DFT results

GaS [R-3m], +2.4% uniaxial strain along [11-20] / TASK (remark: doubtful) / conduction-band effective mass 0.44 m_e
AgCuIn₂ [P-6m2], on the lattice of PdCuIn2 / HISS / computed bandgap energy 0.0 eV
AlC₃Ge₂NSi [Pm] / HISS+SOC / computed lowest direct bandgap 4.622 eV / mh* (harmonic average over directions) 0.523 m_e
B₂PbTe₄ [I422] / PBEsol / computed lowest direct bandgap 1.084 eV
C₂₈H₂₀N₂O₄ [C2/c], at 1.5 GPa / rVV10 / volume per atom 9 A^3/atom; vs experiment: C28H20N2O4 (C2/c) at ambient pressure: volume = 9.51 Å³/atom (123 K, diffraction)
HfSe₂Te₂Zr [P2/m] / vdW-DF3-opt1 / formation energy from the elements -1.1 eV/atom
hexagonal BrHg₂N / HSE06 / length of lattice vector a 6.672 Å / c-axis length 11.30 Å / crystal density 7.551 g/cm³ / avg. NN distance rNN 2.390 Å; vs experiment: a = 6.65, c = 11.19 Å (diffraction)
BaGeNa₂SSe₃ [Cm] / PBEsol / volume per atom 26 A^3/atom
LiSe [Cmce] / TASK / mh* (harmonic average over directions) 0.653 m_e
Ca2HfO4 [I4/mmm] / vdW-DF3-opt2 / volume per atom 14 A^3/atom
PbPtSr [P6₃/mmc] / MACE-MPA-0 (machine-learned potential) / modulus of rigidity (Hill average) 20.93 GPa / VRH Young's modulus 54.61 GPa / E − E(P213) -5.02 meV/atom / Hill-averaged Poisson ratio 0.304 / longitudinal wave velocity of the polycrystalline aggregate 2.706 km/s / polycrystalline transverse sound velocity 1.435 km/s
Mn3AsCl2Br [Pm], -1.5% biaxial strain in the (010) plane / PBEsol / longest As–neighbour distance in the first coordination sphere 2.464 Å